| Compound | Space group | observed | Functional | V/N [Å³ per atom] |
|---|---|---|---|---|
| CaCu3Pt4O12 | Im-3 | volume = 10.50 Å³/atom (diffraction) | r2SCAN+U | 10.6 |